* TaNbCo₆Al₄ (space group I4/mmm), (001) biaxial strain, ε = -1.5%: HSEsol calculated bandgap 0.00 eV
* CdZn5S4Se2 (space group P3m1), on the lattice of MgZn5S4Se2: optB86b-vdW calculated lowest direct band-gap energy E_dir 0.822 eV
* Mg₆SO₃Se₂ (space group P1), (100) biaxial strain, ε = +1%: r2SCAN+rVV10 cell volume per atom 17.4 Å³/atom
* Cs2CaMnBr6 (space group P-3m1): PBEsol+DMFT maximum PM-phase persistent d-shell moment 4.870 Bohr magnetons, largest instantaneous d-shell moment m_inst 4.883 Bohr magnetons
* Heusler Co₂MnGa: WC magnetic moment per atom 1.02 μB per atom [experiment: saturation moment per atom = 1.012 μB (L21 full Heusler (Cu2MnAl type), magnetometry)]
* SnGe2S5Te (space group P1), on the lattice of Hf2SnS5Te: r2SCAN+D3(BJ) (remark: without LO-TO splitting) highest phonon wavenumber at q = 0 (without LO–TO splitting) 332 cm⁻¹
* Be2Zn2STe3 (space group Pmm2): PET-MAD-S 1.6 (machine-learned potential) (remark: without LO-TO splitting) highest phonon wavenumber at q = 0 (without LO–TO splitting) 509 cm⁻¹
* TaRhNiCu (space group I-4m2): MACE-MPA-0 (machine-learned potential) elastic modulus C44 121.8 GPa, Poisson's ratio (Hill) 0.318, speed of sound (longitudinal, polycrystalline) 5.350 km s⁻¹, vt (polycrystal) 2.766 km s⁻¹, Debye characteristic temperature from elastic data 385.4 K